Calculated properties

We ran PBEsol+D3(BJ) on a 2D sheet of lithium hydroxide [P4/nmm, tetragonal] (thickness of 4 layers) and found that its ionization energy is 4.8 eV. When the (11-20) surface of hexagonal-diamond Ge [P63/mmc] (10.0 Å film, hydrogen-capped) is calculated with PBEsol+D3(BJ), the ionization energy is 4.4 eV. When the (11-20) facet of wurtzite gallium arsenide (film thickness 12.2 Å) is calculated with RPBE, the ionization energy is 4.8 eV. In the lab, GaAs (F-43m) shows an ionisation energy of 5.56 eV. We ran HSE06@PBE on the (1 1 1) facet of cubic cesium hexabromostannate (film thickness 18.7 Å) and found that its ionization energy is 7.1 eV. When the (11-20) facet of Al₄GaAs₃Sb₂ [R3m, rhombohedral] (film thickness 8.3 Å) is calculated with rSCAN, the ionization energy is 5.3 eV. When a 2D sheet of Pb₄Se₃S is calculated with HSE06@PBE, the ionization energy is 4.6 eV. When the (11-20) surface of Ga2CS [R3m] (7.0 Å film) is calculated with DFT-PBEsol, the ionization energy is 5.2 eV. When the (0 0 1) facet of cesium triiodide [Pnma, orthorhombic] (film thickness 10.1 Å) is calculated with DFT-PBEsol, the ionization energy is 5.9 eV. When the (0001) surface of AlGaO3 [R-3] (4.4 Å film) is calculated with DFT-PBEsol, the ionization energy is 5.9 eV. We ran DFT-r2SCAN on the (100) surface of In2GaAs3 [I-4m2] (6.3 Å film) and found that its ionization energy is 5.1 eV. We ran PBE+D3 on a sheet of 1T-SnSe2 [P-3m1] (4 layers) and found that its ionization energy is 6.1 eV. We ran RPBE on the (001) surface of Ta3N5 [Cmcm] (15.4 Å film) and found that its ionization energy is 4.3 eV. When Ta3N5 (orthorhombic, Cmcm) is measured, the ionisation energy is 6.2 eV (nanostructure, UPS). We ran DFT (LDA) on a 2D sheet of hafnium zirconium tin selenide (HfZrSnSe₆) [Cm, monoclinic] (1 ML) and found that its ionization energy is 6.0 eV. When the (11-20) facet of Zn₃MgS₃Se [R3m, rhombohedral] (film thickness 5.9 Å) is calculated with DFT-PBE, the ionization energy is 6.0 eV. When a 2D sheet of calcium magnesium iodide (CaMg₂I₆) [C2/m, monoclinic] (1 ML) is calculated with PBE+D3(BJ), the ionization energy is 6.4 eV. We ran DFT-PBE on the (0 1 0) facet of LiSbSe₂ [Cm, monoclinic] (film thickness 8.6 Å) and found that its ionization energy is 4.9 eV.